Computed values

| Compound | Symmetry | System | Theory | Remark | Result | observed |
|---|---|---|---|---|---|---|
| Ni$_{3}$CoTi$_{4}$Si$_{4}$ | Pm | - | r²SCAN | - | density of electronic states g(E) within roughly 0.4 eV on either side of the Fermi level 0.604 states/eV per atom | - |
| w-InN | - | +3% uniaxial strain along [0001] | r²SCAN | - | lowest optical-branch frequency at the BZ center (negative for an imaginary mode) 85.23 1/cm | - |
| AlInS$_{3}$ | P6$_{3}$/mmc | at 6 GPa | PBE | - | lowest optical-branch frequency at the BZ center (negative for an imaginary mode) 43.32 1/cm; mean clamped-ion dielectric constant 7.313; n$_{avg}$ (long-wavelength limit, mean over directions) 2.704 | - |
| VS$_{2}$ | - | 2D form, +3% biaxial strain in its plane | PBE | - | electron affinity (EA) 5.87 eV | - |
| Co$_{6}$NbGe$_{3}$Si$_{3}$ | P6mm | +3% shear strain between [0001] and [1-100] | MACE-MPA-0 (machine-learned potential) | - | E$_{strained}$ − E$_{unstrained}$ 2.377 meV atom⁻¹; σ$_{shear}$ 2.061 GPa | - |
| PbSiP$_{2}$ | R3m | -1.6% biaxial strain in the (0001) plane | PBE+D3(BJ) | - | cell volume per atom 24.7 Å³/atom | - |
| zinc-blende HgSe | - | +1.5% biaxial strain in the (001) plane, other dimensions held | LDA | without LO-TO splitting | highest optical phonon frequency at Γ 124 1/cm | unstrained HgSe (F-43m): highest zone-centre phonon = 132 cm⁻¹ (far-infrared reflectivity) |
| vacancy-ordered double perovskite SnRb$_{2}$Cl$_{6}$ | - | - | GW (G₀W₀@PBE) | - | computed energy band gap 5.08 eV | optical gap = 4.42 eV (powder, diffuse reflectance) |
| MnSnO4 | Cmmm | - | PBE | - | unit cell dimension a 6.509 Å; b lattice parameter 6.614 Å; c lattice constant 3.085 Å; density ρ 5.944 g/cc; average distance from each atom to its closest neighbor 1.944 Å | - |
| CoTa2O6 | P42/mnm | no spin | r²SCAN | - | cell volume per atom 10.9 Å³/atom | CoTa2O6 (P42/mnm): volume = 11.43 Å³/atom (diffraction) |
| MoFePSb | Pm | - | revPBE | doubtful: it includes the strain energy of another functional's geometry | ΔE$_{f}$ -0.12 eV atom⁻¹ | - |
| Cr$_{3}$Ta$_{2}$CN$_{4}$ | P3m1 | - | r²SCAN | doubtful: it includes the strain energy of another functional's geometry | ΔE$_{f}$ -0.56 eV atom⁻¹ | - |
| Y2Sc3GaN6 | C2/m | - | r²SCAN | without LO-TO splitting | highest optical phonon frequency at Γ 626 1/cm | - |
| NbTaO$_{5}$ | Pm | - | PBE0 | - | computed energy band gap 3.78 eV | - |
| cubic double perovskite Sr$_{2}$MgTeO$_{6}$ | - | - | LAK | - | effective mass of electrons 0.39 mₑ | - |
| In$_{3}$PSb$_{2}$ | I4/mmm | at 1 GPa | PET-MAD-S 1.6 (machine-learned potential) | - | cell volume per atom 25.3 Å³/atom | - |
| ordered W$_{0.5}$Mo$_{0.5}$Te$_{2}$ | Cm | - | PBE+D3(BJ) | - | lowest optical-branch frequency at the BZ center (negative for an imaginary mode) 72.47 1/cm | - |
| 1T-HfS2 | P-3m1 | -1% biaxial strain in the (0001) plane | HSE06 | - | computed energy band gap 1.54 eV | unstrained HfS2 (P-3m1): band gap = 1.9 eV |
| hcp Mo | - | - | LDA | - | cell volume per atom 15.4 Å³/atom | Mo (Im-3m): volume = 15.57 Å³/atom (diffraction) |
| TiNbSe$_{3}$Te | P3m1 | +1.5% biaxial strain in the (0001) plane | LDA | - | density of electronic states g(E) within roughly 0.2 eV on either side of the Fermi level 0.980 states/eV per atom | - |
| HfSi$_{2}$GeO$_{8}$ | Pm | - | PBEsol | - | lowest optical-branch frequency at the BZ center (negative for an imaginary mode) 83.17 1/cm | - |
| Cs2S3 | Cmc21 | +5.4% shear strain between [010] and [001] | r²SCAN | - | effective mass of electrons 0.68 mₑ | - |
| LaBiAl2O6 | P-3m1 | - | PBEsol | without LO-TO splitting | highest optical phonon frequency at Γ 858 1/cm | - |
| MgSiO3 | Pbcn | - | LDA | doubtful | directionally averaged hole effective mass (harmonic mean) 2.574 mₑ | - |
| BiSbSe2Br2 | P21/m | - | GW (G₀W₀@PBE) | - | computed min. direct gap 2.057 eV | - |
| PbRh | P6$_{3}$/mmc | - | PBEsol | without LO-TO splitting | highest optical phonon frequency at Γ 160 1/cm | - |
| BiTeI | - | 2D form, +1.5% biaxial strain in its plane | PET-OMAD-S (machine-learned potential) | - | lowest optical-branch frequency at the BZ center (negative for an imaginary mode) 61.41 1/cm | - |
| ReMoS$_{2}$Se$_{2}$ | P3m1 | - | vdW-DF-C09 | doubtful: it includes the strain energy of another functional's geometry | ΔE$_{f}$ -0.61 eV atom⁻¹ | - |
| Al$_{3}$Zr$_{3}$C$_{5}$ | P6$_{3}$/mmc | -1.5% biaxial strain in the (10-10) plane | r²SCAN | - | c lattice constant 27.21 Å; density ρ 5.253 g/cc; average distance from each atom to its closest neighbor 2.123 Å; shortest Al–neighbor distance in the first coordination shell 1.925 Å; longest Al bond length in the first coordination shell 2.052 Å; strain perpendicular to the (10$\bar{1}$0) plane 0.736 % | unstrained Al3Zr3C5 (P63/mmc): a = 3.347, c = 27.642 Å (powder, X-ray diffraction), density = 5.02 g/cm³ (ceramic) |
| HAuO$_{2}$ | Pnnm | at 10 GPa | PBE | - | density of electronic states g(E) within roughly 0.2 eV on either side of the Fermi level 0.398 states/eV per atom; enthalpy relative to the Pmn21 phase 3.630 meV atom⁻¹ | - |
| ordered Hg$_{0.5}$Zn$_{0.5}$Ga$_{2}$S$_{4}$ | C2 | at 1.5 GPa | r²SCAN | - | directionally averaged hole effective mass (harmonic mean) 0.484 mₑ | - |
| ordered Ga$_{0.25}$Al$_{0.75}$As | Pm | +1.5% shear strain between [001] and [100] | PBE | - | effective mass of electrons 0.10 mₑ | - |